Relaxed structures from a DFT study of interstitial Fe in BeO (P63mc)

They can include metastable forms and reference structures, such as a clean host or a free molecule. Learned potentials proposed many of the starting structures, and made any amorphous part.

A periodic cell (Be52FeO52, charge +3, net moment 5 μB), relaxed in r2SCAN with forces of up to 0.37 eV/Å left:
105
Lattice="6.7271 6.991 0 -2.6908 9.3213 0 4.0363 2.3303 8.741" pbc="T T T"
Be -0.024 1.469 0.022
Be 2.719 6.217 0.029
Be 5.351 6.199 0.007
Be -1.383 8.545 0.012
Be 3.994 8.496 0.021
Be 1.338 8.551 0.018
Be -0.013 10.825 0.011
Be 2.642 10.857 0.012
Be 1.344 13.187 0.016
Be 3.944 13.23 0.034
Be 0.003 6.357 0.124
Be 5.228 10.745 0.129
Be 1.491 3.755 0.156
O 4.017 3.86 1.65
O 5.355 6.193 1.643
O -1.381 8.531 1.642
O 6.699 8.535 1.639
O -0.029 10.858 1.643
O 2.667 10.861 1.642
O 4.021 13.184 1.633
O 1.331 3.857 1.687
O -0.025 6.206 1.67
O 2.656 6.197 1.666
O 1.32 8.527 1.674
O 3.995 8.516 1.677
O 5.346 10.847 1.675
Be 2.691 3.069 2.217
Be 1.314 5.417 2.208
Be 4.024 5.405 2.171
Be 5.363 7.741 2.169
Be -0.051 7.773 2.195
Be 2.652 7.752 2.175
Be -1.366 10.081 2.184
Be 1.317 10.104 2.169
Be 3.984 10.08 2.204
Be 6.698 10.066 2.216
Be 2.671 12.404 2.188
Be 5.345 12.415 2.212
Be 4.008 14.746 2.186
O 2.658 3.095 3.838
O 1.299 5.415 3.831
O 4.013 5.403 3.826
O 5.372 7.743 3.826
O -0.072 7.751 3.815
O 8.049 7.75 3.826
O 1.309 10.117 3.807
O 4.01 10.093 3.831
O 6.695 10.083 3.836
O 2.672 12.403 3.827
O 5.349 12.418 3.839
O 3.986 14.74 3.836
O 2.644 7.758 3.97
Be 1.191 8.603 4.247
Be 4.017 3.822 4.335
Be 2.655 6.106 4.279
Be 5.348 6.191 4.318
Be 6.735 8.541 4.336
Be 4.086 8.574 4.274
Be 1.308 3.856 4.371
Be -0.044 10.876 4.364
Be 2.662 10.863 4.356
Be 5.362 10.877 4.371
Be 4.002 13.187 4.369
Be 6.68 13.195 4.363
Be 5.313 15.526 4.363
O 1.029 8.691 5.927
O 4.025 3.785 6
O 2.672 6.001 5.99
O 4.19 8.611 5.989
O 6.76 8.554 5.999
O 9.36 8.57 6.022
O 2.671 10.822 6.024
O 8.028 10.85 6.025
O 5.377 10.894 6.026
O 3.997 13.191 6.028
O 6.709 13.217 6.025
O 5.267 15.528 6.024
O 5.286 6.221 6.063
Fe 2.542 7.823 6.219
Be 4.033 5.244 6.425
Be 5.516 7.799 6.424
Be 8.062 7.758 6.554
Be 6.705 10.095 6.555
Be 9.36 10.079 6.555
Be 1.26 10.195 6.561
Be 4.059 10.171 6.569
Be 7.976 12.343 6.571
Be 2.685 12.379 6.552
Be 5.354 12.429 6.556
Be 3.992 14.72 6.568
Be 6.561 14.746 6.559
Be 4.097 6.917 7.746
O 6.731 5.396 8.217
O 4.023 5.46 8.198
O 2.781 7.681 8.194
O 5.325 7.706 8.2
O 8.042 7.745 8.212
O 4.017 10.104 8.214
O 6.69 10.061 8.217
O 9.39 10.09 8.212
O 2.661 12.413 8.201
O 5.361 12.41 8.208
O 8.025 12.39 8.216
O 6.721 14.742 8.193
O 8.053 17.063 8.194

A periodic cell (Be52FeO52, charge +3, net moment 1 μB), relaxed in r2SCAN with forces of up to 0.44 eV/Å left:
105
Lattice="6.7271 6.991 0 -2.6908 9.3213 0 4.0363 2.3303 8.741" pbc="T T T"
Be -0.03 1.477 0.02
Be 2.712 6.213 0.02
Be 5.347 6.197 0.011
Be 3.996 8.502 0.012
Be -1.391 8.55 0.015
Be 1.331 8.556 0.012
Be -0.021 10.832 0.014
Be 2.631 10.86 0.02
Be 1.333 13.185 0.023
Be 3.958 13.216 0.009
Be 1.459 3.775 0.131
Be -0.018 6.365 0.113
Be 5.214 10.762 0.114
O 5.351 6.194 1.643
O -1.382 8.533 1.643
O 6.697 8.54 1.633
O -0.031 10.857 1.648
O 4.017 13.182 1.628
O 1.326 3.864 1.676
O 4.01 3.864 1.655
O -0.033 6.207 1.66
O 2.652 6.205 1.665
O 1.319 8.525 1.676
O 3.992 8.515 1.679
O 2.662 10.856 1.651
O 5.34 10.852 1.663
Be 2.65 7.757 2.097
Be 2.683 3.073 2.212
Be 1.308 5.419 2.205
Be 4.023 5.406 2.175
Be 5.367 7.738 2.17
Be -0.055 7.771 2.199
Be -1.367 10.082 2.185
Be 1.313 10.102 2.182
Be 3.982 10.082 2.207
Be 6.697 10.072 2.206
Be 2.668 12.404 2.185
Be 5.339 12.417 2.206
Be 4.006 14.74 2.18
O 2.659 3.093 3.839
O 1.307 5.422 3.832
O 4.013 5.406 3.825
O -0.071 7.748 3.817
O 5.383 7.741 3.816
O 8.052 7.747 3.827
O 1.306 10.106 3.819
O 4.019 10.084 3.834
O 6.7 10.084 3.833
O 2.672 12.395 3.83
O 5.353 12.413 3.836
O 3.989 14.731 3.831
O 2.644 7.772 4.089
Be 4.02 3.822 4.332
Be 2.662 6.107 4.3
Be 5.356 6.188 4.316
Be 6.742 8.539 4.333
Be 1.171 8.602 4.3
Be 4.113 8.569 4.295
Be 1.313 3.861 4.366
Be -0.041 10.874 4.366
Be 2.664 10.85 4.358
Be 5.366 10.874 4.367
Be 4.004 13.18 4.367
Be 6.682 13.194 4.367
Be 5.312 15.519 4.364
O 4.026 3.797 6.001
O 2.702 6.044 5.99
O 5.321 6.203 6.045
O 1.026 8.649 5.957
O 4.242 8.566 5.985
O 6.776 8.554 6.001
O 9.375 8.558 6.026
O 2.674 10.803 6.027
O 5.376 10.872 6.026
O 8.046 10.868 6.026
O 4.001 13.176 6.026
O 6.702 13.204 6.027
O 5.277 15.518 6.027
Fe 2.608 7.848 6.129
Be 4.062 5.258 6.438
Be 5.551 7.769 6.442
Be 2.643 3.085 6.556
Be 8.073 7.748 6.556
Be 6.717 10.097 6.554
Be 1.267 10.169 6.586
Be 4.059 10.154 6.582
Be 2.684 12.374 6.553
Be 5.353 12.417 6.558
Be 7.979 12.368 6.582
Be 4.003 14.708 6.569
Be 6.566 14.731 6.587
Be 4.023 6.972 7.705
O 2.73 7.723 8.145
O 6.717 5.4 8.22
O 4.005 5.496 8.181
O 5.3 7.707 8.191
O 8.034 7.745 8.214
O 4.015 10.113 8.217
O 6.689 10.062 8.22
O 9.387 10.093 8.213
O 2.652 12.419 8.202
O 5.354 12.41 8.211
O 8.016 12.392 8.22
O 6.701 14.738 8.21
O 8.044 17.071 8.206

A periodic cell (Be52FeO52, charge +3, net moment 3 μB), relaxed in r2SCAN with forces of up to 0.40 eV/Å left:
105
Lattice="6.7271 6.991 0 -2.6908 9.3213 0 4.0363 2.3303 8.741" pbc="T T T"
Be -0.028 1.473 0.023
Be 5.35 6.197 0.007
Be -1.391 8.555 0.018
Be -0.021 10.836 0.013
Be 2.632 10.862 0.017
Be 1.336 13.183 0.018
Be 3.955 13.223 0.003
Be 1.459 3.768 0.138
Be -0.006 6.37 0.106
Be 5.217 10.743 0.113
O 5.35 6.195 1.645
O -1.38 8.534 1.649
O 6.693 8.537 1.639
O -0.028 10.857 1.649
O 2.66 10.859 1.649
O 4.021 13.184 1.622
O 1.326 3.862 1.68
O 4.01 3.864 1.652
O -0.035 6.209 1.656
O 2.65 6.196 1.655
O 1.319 8.527 1.669
O 3.993 8.516 1.672
O 5.339 10.853 1.661
Be 2.65 7.75 1.946
Be 2.684 3.072 2.214
Be 1.301 5.416 2.205
Be 4.026 5.403 2.176
Be 5.365 7.735 2.176
Be -0.054 7.774 2.206
Be -1.367 10.083 2.187
Be 1.315 10.105 2.188
Be 3.978 10.088 2.205
Be 6.696 10.072 2.208
Be 2.67 12.409 2.183
Be 5.338 12.42 2.207
Be 4.007 14.741 2.183
O 2.657 3.093 3.839
O 1.299 5.417 3.826
O 4.009 5.404 3.825
O 5.372 7.746 3.826
O 8.05 7.749 3.827
O -0.06 7.755 3.825
O 1.31 10.105 3.822
O 4.014 10.095 3.828
O 6.693 10.083 3.831
O 2.674 12.4 3.824
O 5.353 12.42 3.834
O 3.986 14.739 3.835
O 2.646 7.761 4.214
Be 4.021 3.817 4.335
Be 2.653 6.065 4.328
Be 5.348 6.19 4.322
Be 6.741 8.54 4.337
Be 1.171 8.615 4.344
Be 4.122 8.597 4.318
Be 1.306 3.852 4.37
Be -0.04 10.874 4.369
Be 2.663 10.86 4.365
Be 5.366 10.884 4.371
Be 4.003 13.187 4.367
Be 6.683 13.199 4.371
Be 5.315 15.522 4.366
O 4.035 3.773 5.998
O 2.675 5.937 6.004
O 6.777 8.549 6
O 4.249 8.643 6
O 9.374 8.558 6.022
O 1.048 8.678 5.99
O 2.68 10.82 6.027
O 8.026 10.837 6.024
O 5.382 10.904 6.026
O 3.999 13.191 6.025
O 6.713 13.211 6.028
O 5.28 15.523 6.025
O 5.291 6.218 6.052
Fe 2.629 7.782 6.122
Be 4.043 5.229 6.438
Be 5.533 7.794 6.433
Be 2.641 3.078 6.548
Be 6.704 10.092 6.545
Be 8.077 7.749 6.551
Be 1.277 10.168 6.578
Be 4.062 10.176 6.573
Be 7.975 12.337 6.573
Be 2.689 12.373 6.551
Be 5.358 12.439 6.553
Be 4 14.72 6.566
Be 6.59 14.745 6.577
Be 4.042 6.949 7.697
O 2.734 7.715 8.13
O 6.715 5.404 8.218
O 4.008 5.482 8.19
O 5.303 7.707 8.191
O 8.036 7.743 8.21
O 4.012 10.122 8.217
O 6.684 10.06 8.222
O 9.389 10.092 8.209
O 2.655 12.422 8.204
O 5.353 12.417 8.208
O 8.012 12.386 8.218
O 6.705 14.738 8.209
O 8.049 17.077 8.21
Be 6.743 8.528 8.74
Be 8.04 10.832 8.734
Be 5.356 10.896 8.737

A periodic cell (Be52FeO52, charge +2, net moment 4 μB), relaxed in r2SCAN with forces of up to 0.18 eV/Å left:
105
Lattice="6.7271 6.991 0 -2.6908 9.3213 0 4.0363 2.3303 8.741" pbc="T T T"
Be 0.003 1.564 0.011
Be 1.352 3.889 0.01
Be 0.015 6.21 0.043
Be 2.689 6.223 0.01
Be 5.351 6.232 0.043
Be -1.344 8.57 0.039
Be 1.377 8.557 0.03
Be 2.701 10.888 0.024
Be 5.404 10.86 0.022
Be 1.334 13.225 0.003
Be 4.038 13.212 0.037
O 4.026 3.914 1.637
O 4.047 8.525 1.639
O -0.02 10.899 1.629
O 5.418 10.882 1.64
O 1.358 3.9 1.652
O 0.002 6.21 1.664
O 2.682 6.229 1.657
O 5.383 6.214 1.663
O 1.342 8.533 1.654
O -1.345 8.563 1.663
O 6.728 8.552 1.651
O 4.061 13.222 1.651
O 2.697 10.883 1.753
Be 1.256 10.073 2.105
Be 4.133 10.06 2.101
Be 2.695 3.127 2.18
Be 1.349 5.441 2.196
Be 4.026 5.463 2.193
Be -0.028 7.75 2.17
Be 2.694 7.769 2.153
Be 5.411 7.752 2.168
Be -1.356 10.116 2.191
Be 6.764 10.102 2.189
Be 5.39 12.427 2.194
Be 2.691 12.547 2.16
Be 4.045 14.775 2.201
O 2.721 3.116 3.842
O 4.006 5.5 3.847
O -0.056 7.709 3.829
O 5.431 7.722 3.826
O 8.04 7.776 3.845
O 1.09 9.971 3.76
O 4.301 9.963 3.758
O 6.799 10.106 3.846
O 2.695 12.714 3.788
O 4.06 14.794 3.849
O 1.349 5.452 3.852
O 2.683 7.819 3.852
O 5.374 12.404 3.85
Fe 2.704 10.838 4.057
Be 1.22 8.458 4.243
Be 4.151 8.454 4.249
Be 1.383 3.898 4.376
Be 4.019 3.964 4.381
Be 2.678 6.221 4.381
Be 5.396 6.198 4.37
Be 6.739 8.552 4.367
Be -0.091 10.9 4.376
Be 5.493 10.875 4.38
Be 6.713 13.176 4.379
Be 4.07 13.274 4.384
Be 5.365 15.555 4.375
Be 2.689 9.36 5.601
O 4.049 3.881 6.03
O 2.691 6.202 6.041
O 5.379 6.227 6.026
O 1.404 8.597 6.014
O 3.976 8.593 6.013
O 6.706 8.559 6.025
O 9.391 8.57 6.034
O 5.415 10.899 6.041
O 8.083 10.891 6.034
O 4.045 13.206 6.035
O 6.74 13.227 6.04
O 5.398 15.552 6.034
O 2.695 10.814 6.16
Be 2.688 3.141 6.574
Be 4.056 5.423 6.573
Be 5.428 7.746 6.58
Be 8.043 7.781 6.573
Be 6.763 10.105 6.574
Be 8.064 12.419 6.582
Be 2.699 12.477 6.589
Be 5.4 12.462 6.583
Be 4.04 14.77 6.566
Be 6.688 14.75 6.585
Be 2.696 7.614 6.685
Be 1.19 10.2 6.718
Be 4.193 10.192 6.715
O 4.046 5.442 8.208
O 6.731 5.453 8.2
O 2.698 7.767 8.234
O 5.373 7.78 8.201
O 8.065 7.78 8.21
O 6.733 10.104 8.212
O 9.425 10.104 8.213
O 2.695 12.435 8.213
O 5.397 12.445 8.237
O 8.073 12.437 8.236
O 6.74 14.768 8.218
O 4.061 10.106 8.263
O 8.053 17.102 8.262
Be 8.081 10.867 8.736
Be 4.03 13.231 8.737

A periodic cell (Be52FeO52, charge +2, net moment 2 μB), relaxed in r2SCAN with forces of up to 0.20 eV/Å left:
105
Lattice="6.7271 6.991 0 -2.6908 9.3213 0 4.0363 2.3303 8.741" pbc="T T T"
Be 0.005 1.56 0.004
Be 1.35 3.891 0.013
Be 0.012 6.212 0.031
Be 2.688 6.224 0.012
Be 5.358 6.232 0.034
Be 4.044 8.538 0.008
Be -1.344 8.569 0.025
Be 1.372 8.554 0.027
Be -0.007 10.897 0.001
Be 2.701 10.889 0
Be 5.404 10.862 0.033
Be 1.331 13.227 0.009
Be 4.044 13.217 0.031
O 4.026 3.914 1.642
O 6.733 8.552 1.647
O -0.019 10.895 1.636
O 4.062 13.228 1.648
O 1.358 3.898 1.656
O 0.001 6.208 1.654
O 2.682 6.232 1.66
O 5.385 6.21 1.659
O 1.338 8.531 1.653
O 4.046 8.524 1.65
O -1.341 8.561 1.652
O 5.413 10.88 1.651
O 2.696 10.886 1.873
Be 2.696 3.125 2.188
Be 1.349 5.441 2.196
Be 4.023 5.466 2.196
Be -0.03 7.743 2.167
Be 5.417 7.748 2.164
Be 2.691 7.772 2.161
Be 4.152 10.046 2.162
Be -1.357 10.112 2.193
Be 1.237 10.057 2.158
Be 6.764 10.102 2.195
Be 5.389 12.426 2.196
Be 2.694 12.575 2.18
Be 4.05 14.78 2.201
O 2.722 3.112 3.847
O 4.003 5.507 3.85
O -0.068 7.694 3.826
O 5.444 7.707 3.821
O 8.039 7.777 3.845
O 1.083 9.944 3.788
O 4.31 9.936 3.791
O 6.799 10.103 3.85
O 2.695 12.754 3.799
O 4.066 14.794 3.849
O 1.348 5.451 3.853
O 2.681 7.824 3.866
O 5.37 12.399 3.851
Fe 2.7 10.903 3.976
Be 1.199 8.444 4.249
Be 4.172 8.438 4.249
Be 1.381 3.895 4.38
Be 4.01 3.97 4.389
Be 2.674 6.223 4.388
Be 5.401 6.19 4.373
Be 6.741 8.551 4.369
Be -0.079 10.89 4.383
Be 5.48 10.867 4.389
Be 6.709 13.166 4.378
Be 4.08 13.274 4.394
Be 5.366 15.557 4.376
Be 2.688 9.353 5.489
O 4.044 3.89 6.032
O 2.69 6.208 6.049
O 5.38 6.228 6.03
O 1.408 8.597 6.009
O 3.969 8.594 6.002
O 6.707 8.558 6.027
O 9.386 8.574 6.037
O 2.695 10.818 6.032
O 5.421 10.901 6.049
O 8.084 10.892 6.041
O 4.052 13.213 6.042
O 6.743 13.226 6.043
O 5.4 15.553 6.037
Be 2.689 3.141 6.577
Be 4.054 5.43 6.579
Be 5.425 7.75 6.579
Be 8.045 7.782 6.576
Be 6.763 10.105 6.578
Be 8.066 12.421 6.585
Be 2.699 12.478 6.558
Be 5.402 12.461 6.584
Be 6.687 14.748 6.585
Be 4.041 14.773 6.572
Be 2.695 7.635 6.679
Be 1.199 10.19 6.677
Be 4.185 10.181 6.677
O 4.044 5.443 8.213
O 6.729 5.452 8.207
O 2.696 7.766 8.235
O 5.374 7.781 8.2
O 8.066 7.781 8.213
O 4.051 10.113 8.235
O 6.734 10.106 8.218
O 9.422 10.106 8.217
O 2.698 12.427 8.191
O 5.402 12.448 8.25
O 6.739 14.767 8.23
O 8.063 17.104 8.232
O 8.069 12.441 8.252

A periodic cell (Be52FeO52, net moment 2 μB), relaxed in r2SCAN with forces of up to 0.53 eV/Å left:
105
Lattice="6.7271 6.991 0 -2.6908 9.3213 0 4.0363 2.3303 8.741" pbc="T T T"
Be 4.184 8.622 0.044
Be 2.823 6.311 0.084
Be 1.486 8.59 0.08
O 1.364 3.861 1.632
O 4.053 3.876 1.615
O 0.017 6.215 1.613
O 5.389 6.21 1.622
O -1.346 8.538 1.621
O 6.759 8.535 1.634
O 0.023 10.864 1.61
O 2.712 10.87 1.62
O 5.418 10.884 1.627
O 4.048 13.204 1.607
O 2.713 6.185 1.674
O 1.345 8.559 1.677
O 4.128 8.586 1.709
Be 2.716 3.09 2.139
Be 1.358 5.432 2.142
Be 2.733 7.779 2.141
Be -1.314 10.081 2.14
Be 6.75 10.089 2.147
Be 2.708 12.426 2.14
Be 5.399 12.44 2.135
Be 4.046 14.751 2.145
Be 4.054 5.419 2.171
Be 0.01 7.766 2.154
Be 5.414 7.756 2.172
Be 1.359 10.103 2.169
Be 4.065 10.117 2.166
O 2.718 3.09 3.787
O 1.356 5.437 3.792
O 4.046 5.414 3.808
O 5.395 7.733 3.806
O 8.102 7.742 3.779
O 0.009 7.757 3.808
O 2.704 7.765 3.805
O 1.35 10.098 3.806
O 4.032 10.105 3.803
O 6.745 10.087 3.834
O 2.706 12.428 3.791
O 5.393 12.442 3.776
O 4.053 14.746 3.792
Be 1.415 3.906 4.276
Be 4.054 3.869 4.336
Be 2.705 6.217 4.328
Be 5.393 6.17 4.317
Be 1.356 8.537 4.33
Be 4.042 8.535 4.312
Be 6.749 8.471 4.272
Be 0.008 10.862 4.336
Be 2.678 10.883 4.317
Be 5.351 10.905 4.269
Be 4.049 13.201 4.331
Be 6.741 13.203 4.333
Be 5.397 15.516 4.338
O 6.775 8.453 5.885
O 5.353 10.938 5.886
O 8.129 10.89 5.933
O 4.041 3.864 5.981
O 5.385 6.126 5.952
O 2.707 6.205 5.983
O 1.344 8.541 5.985
O 4.018 8.521 5.958
O 9.406 8.542 5.985
Be 6.794 10.115 6.011
O 2.636 10.892 5.954
O 4.045 13.187 5.984
O 6.746 13.194 5.987
O 5.393 15.512 5.992
Be 2.708 3.095 6.535
Be 4.03 5.396 6.526
Be 5.344 7.601 6.469
Be 8.083 7.745 6.529
Be 2.68 7.754 6.523
Be 1.316 10.092 6.523
Be 3.905 10.131 6.471
Be 2.69 12.431 6.524
Be 5.398 12.429 6.526
Be 8.093 12.43 6.529
Be 4.055 14.722 6.521
Be 6.736 14.746 6.525
Fe 5.608 9.417 7.397
O 5.283 7.575 8.135
O 3.867 10.106 8.145
O 4.03 5.392 8.177
O 6.746 5.402 8.168
O 2.673 7.762 8.167
O 8.078 7.764 8.183
O 9.474 10.097 8.18
O 2.705 12.427 8.171
O 5.417 12.42 8.178
O 8.121 12.459 8.172
O 6.727 14.755 8.172
O 8.036 17.087 8.168
O 6.946 10.223 8.543
Be 4.07 3.869 8.714
Be 5.387 6.139 8.716
Be 4.02 8.524 8.719
Be 9.418 8.546 8.711
Be 2.646 10.882 8.714
Be 4.064 13.178 8.702
Be 6.76 13.206 8.707
Be 9.445 13.22 8.705
Be 5.382 15.528 8.706
Be 8.069 15.535 8.698

A periodic cell (Be52FeO52, net moment 2 μB), relaxed in r2SCAN with forces of up to 0.20 eV/Å left:
105
Lattice="6.7271 6.991 0 -2.6908 9.3213 0 4.0363 2.3303 8.741" pbc="T T T"
Be 0.007 1.548 0.015
Be 1.344 3.88 0.004
Be -0.009 6.194 0.008
Be -1.318 8.539 0.035
Be 1.361 8.517 0.004
Be -0.007 10.848 0.021
Be 2.69 10.841 0.015
Be 5.371 10.857 0.001
Be 4.035 13.183 0.022
Be 2.672 6.189 0.051
Be 5.369 6.235 0.124
Be 1.309 13.153 0.115
O 1.343 3.881 1.648
O 1.342 8.524 1.649
O 4.019 8.525 1.647
O 5.365 10.865 1.645
O -0.02 6.193 1.657
O 2.639 6.218 1.719
O 5.403 6.217 1.723
O -1.343 8.537 1.699
O 6.727 8.54 1.685
O -0.022 10.846 1.687
O 2.692 10.848 1.66
O 1.335 13.131 1.738
O 4.02 13.18 1.663
Be 2.672 3.087 2.214
Be 1.327 5.427 2.211
Be 4.012 5.413 2.177
Be 0.012 7.742 2.177
Be 2.676 7.752 2.205
Be 5.352 7.758 2.182
Be -1.362 10.085 2.204
Be 1.351 10.069 2.179
Be 4.032 10.074 2.185
Be 6.72 10.12 2.156
Be 2.683 12.39 2.221
Be 5.364 12.414 2.192
Be 4.022 14.727 2.194
O 2.671 3.109 3.827
O 4.017 5.421 3.842
O 0.007 7.732 3.821
O 5.312 7.748 3.796
O 2.673 7.752 3.848
O 1.37 10.062 3.8
O 4.046 10.079 3.836
O 6.706 10.138 3.789
O 5.365 12.424 3.846
O 3.995 14.71 3.816
O 1.329 5.417 3.858
O 2.683 12.396 3.864
O 8.013 7.753 3.968
Be 6.537 8.645 4.241
Be 5.365 15.38 4.288
Be 1.345 3.868 4.379
Be 4.03 3.88 4.392
Be 2.679 6.195 4.375
Be 5.346 6.192 4.356
Be 1.343 8.53 4.363
Be 3.992 8.531 4.382
Be 0.101 10.909 4.375
Be 2.714 10.854 4.378
Be 5.371 10.888 4.385
Be 4.014 13.173 4.393
Be 6.725 13.173 4.386
Be 7.613 7.645 5.687
O 6.451 8.615 5.845
O 0.448 11.073 5.874
O 5.271 15.354 5.894
O 4.081 3.949 6.042
O 2.676 6.198 6.03
O 5.367 6.22 6.019
O 1.357 8.537 6.007
O 3.974 8.528 6.034
O 8.092 10.835 6.021
O 2.841 10.871 6.028
O 5.417 10.885 6.032
O 4.027 13.171 6.04
O 6.735 13.182 6.032
Be 1.564 10.122 6.536
Be 2.744 3.105 6.566
Be 4.032 5.448 6.568
Be 2.667 7.742 6.566
Be 5.295 7.761 6.56
Be 4.106 10.084 6.572
Be 6.75 10.058 6.551
Be 2.702 12.422 6.564
Be 5.384 12.414 6.571
Be 8.072 12.394 6.562
Be 3.984 14.7 6.573
Be 6.721 14.726 6.568
Fe 6.244 16.865 6.963
O 4.035 5.431 8.224
O 6.717 5.407 8.226
O 2.677 7.748 8.216
O 5.368 7.756 8.204
O 4.053 10.079 8.228
O 6.731 10.057 8.203
O 9.436 10.095 8.248
O 2.693 12.411 8.228
O 5.378 12.406 8.226
O 8.068 12.402 8.209
O 6.713 14.723 8.244
O 8.126 17.083 8.256
O 8.029 7.719 8.603
Be 8.068 10.847 8.738

A periodic cell (Be52FeO52, charge -1, net moment 1 μB), relaxed in r2SCAN with forces of up to 0.15 eV/Å left:
105
Lattice="6.7271 6.991 0 -2.6908 9.3213 0 4.0363 2.3303 8.741" pbc="T T T"
Be 1.401 8.537 0.001
Be 4.046 13.223 0.039
Fe 3.446 15.367 0.543
O 1.368 3.853 1.64
O 2.692 6.183 1.633
O 4.055 8.537 1.644
O 0.02 10.847 1.644
O 5.415 10.814 1.648
O 4.05 3.87 1.65
O 0.025 6.17 1.652
O -1.243 8.497 1.695
O 1.395 8.519 1.65
O 6.747 8.513 1.666
O 2.698 10.851 1.651
O 4.104 13.062 1.744
Be 2.714 3.08 2.166
Be 1.363 5.404 2.177
Be 4.045 5.419 2.219
O 5.388 6.204 2.178
Be 0.061 7.719 2.19
Be 2.73 7.734 2.178
Be -1.324 10.05 2.181
Be 1.363 10.071 2.176
Be 4.054 10.08 2.18
Be 6.754 10.057 2.164
Be 5.432 12.347 2.208
Be 2.711 12.401 2.191
Be 5.384 7.769 2.255
Be 4.116 14.618 2.312
O 2.7 3.068 3.825
O 1.359 5.416 3.821
O 0.043 7.725 3.829
O 2.72 7.736 3.828
O 8.082 7.731 3.839
O 1.359 10.068 3.826
O 4.049 10.082 3.824
O 6.745 10.082 3.808
O 2.703 12.408 3.833
O 3.989 5.382 3.901
O 5.381 7.814 3.911
O 5.423 12.378 3.859
O 4.117 14.677 3.928
Be 1.348 3.869 4.328
Be 5.393 6.188 4.303
Be 2.712 10.861 4.345
Be 4.051 3.854 4.365
Be 2.696 6.184 4.392
Be 1.372 8.503 4.354
Be 4.037 8.537 4.395
Be 6.727 8.544 4.352
Be 0.007 10.842 4.352
Be 5.402 10.841 4.365
Be 4.071 13.148 4.399
Be 6.751 13.173 4.376
Be 5.425 15.484 4.369
O 8.051 10.88 5.948
O 4.069 3.859 5.992
O 2.695 6.189 6.037
O 5.395 6.194 6.012
O 1.356 8.496 5.972
O 4.016 8.534 6.036
O 9.411 8.522 6.015
O 6.698 8.555 5.963
O 2.737 10.873 5.955
O 5.396 10.858 6.01
O 4.062 13.172 6.03
O 6.738 13.187 6.02
O 5.402 15.489 5.99
Be 2.694 3.155 6.439
Be 7.995 7.704 6.428
Be 5.365 7.743 6.537
Be 1.407 10.06 6.496
Be 6.731 10.088 6.519
Be 2.717 12.399 6.536
Be 4.057 5.41 6.557
Be 2.685 7.743 6.586
Be 4.055 10.082 6.556
Be 5.4 12.409 6.559
Be 8.076 12.417 6.555
Be 4.044 14.732 6.551
Be 6.748 14.747 6.551
O 7.754 7.687 7.995
O 1.752 9.919 7.989
O 9.314 10.289 8.003
O 4.055 5.38 8.204
O 6.739 5.406 8.202
O 2.708 7.69 8.226
O 5.309 7.729 8.196
O 4.162 10.078 8.206
O 6.752 10.08 8.185
O 2.756 12.411 8.171
O 5.411 12.417 8.207
O 8.049 12.456 8.206
O 6.734 14.765 8.193
Be 8.797 8.78 8.261
Be 4.021 3.755 8.73
Be 5.38 6.165 8.72
Be 4.014 8.508 8.736
Be 6.605 8.506 8.728
Be 2.838 10.861 8.706
Be 8.058 10.932 8.736
Be 4.06 13.201 8.726
Be 6.732 13.228 8.739
Be 9.444 13.163 8.734
Be 5.416 15.589 8.725

A periodic cell (Be52FeO52, charge -1, net moment 1 μB), relaxed in r2SCAN with forces of up to 0.11 eV/Å left:
105
Lattice="6.7271 6.991 0 -2.6908 9.3213 0 4.0363 2.3303 8.741" pbc="T T T"
Be 0 1.567 0.004
Be 0.005 6.236 0.023
Be 2.689 6.234 0.032
Be 5.383 6.225 0.018
Be -1.342 8.564 0.017
Be 1.349 8.567 0.023
Be 4.046 8.554 0.011
Be 5.383 10.895 0.025
Be 1.358 13.223 0.002
Be 4.046 13.216 0.02
O 1.302 3.942 1.598
O 4.08 3.956 1.597
O 2.767 10.822 1.561
O -0.054 10.864 1.571
O 4.068 13.224 1.632
O 2.693 6.241 1.671
O 5.4 6.238 1.663
O 0.002 6.251 1.654
O 4.059 8.54 1.656
O -1.348 8.56 1.662
O 1.351 8.564 1.654
O 6.73 8.567 1.661
O 5.392 10.893 1.664
Be 2.674 3.21 2.111
Be 1.339 5.481 2.215
Be 4.055 5.461 2.208
Be 0.007 7.805 2.194
Be 2.695 7.798 2.196
Be 5.403 7.779 2.2
Be -1.334 10.118 2.191
Be 4.064 10.091 2.189
Be 6.742 10.125 2.185
Be 1.367 10.203 2.175
Be 2.722 12.351 2.182
Be 5.391 12.451 2.203
Be 4.039 14.754 2.187
O 2.523 3.744 3.704
Fe 1.11 11.835 3.659
O 3.047 12.231 3.742
O 2.725 7.779 3.848
O 4.123 10.024 3.847
O 6.734 10.124 3.841
O 4.036 14.74 3.845
O 1.272 5.622 3.861
O 4.083 5.596 3.867
O 8.047 7.722 3.866
O -0.018 7.813 3.855
O 5.433 7.785 3.854
O 1.463 9.949 3.881
O 5.458 12.446 3.853
Be 1.237 4.039 4.385
Be 2.678 6.281 4.37
Be 5.424 6.254 4.393
Be 1.382 8.493 4.398
Be 4.08 8.524 4.383
Be 6.757 8.576 4.385
Be 2.838 10.808 4.438
Be 5.401 10.884 4.367
Be 4.08 13.179 4.363
Be 6.702 13.282 4.396
Be 5.351 15.515 4.384
Be 3.788 4.204 4.552
Be -0.021 10.58 4.552
O 2.691 6.24 6.036
O 4.048 8.55 6.042
O 6.734 8.566 6.043
O 5.385 10.886 6.029
O 8.049 10.9 6.037
O 4.028 13.215 6.024
O 6.718 13.228 6.049
O 5.371 15.534 6.043
O 4.003 3.975 6.123
O 5.393 6.243 6.051
O 1.357 8.529 6.055
O 9.396 8.475 6.144
O 2.718 10.863 6.068
Be 2.676 3.098 6.549
Be 2.668 12.445 6.534
Be 4.036 5.499 6.62
Be 2.702 7.779 6.582
Be 5.393 7.792 6.574
Be 8.044 7.757 6.617
Be 1.367 10.087 6.601
Be 4.057 10.105 6.59
Be 6.727 10.117 6.576
Be 5.374 12.439 6.56
Be 8.076 12.447 6.568
Be 4.03 14.761 6.569
Be 6.727 14.769 6.58
O 4.032 5.469 8.235
O 6.724 5.455 8.205
O 2.704 7.781 8.221
O 5.386 7.801 8.213
O 8.056 7.786 8.234
O 4.045 10.113 8.227
O 6.731 10.116 8.223
O 9.414 10.104 8.22
O 2.673 12.435 8.189
O 5.381 12.436 8.191
O 8.097 12.434 8.195
O 6.737 14.771 8.206
O 8.084 17.096 8.234
Be 5.375 6.248 8.737
Be 4.02 13.209 8.716
Be 6.744 13.2 8.713
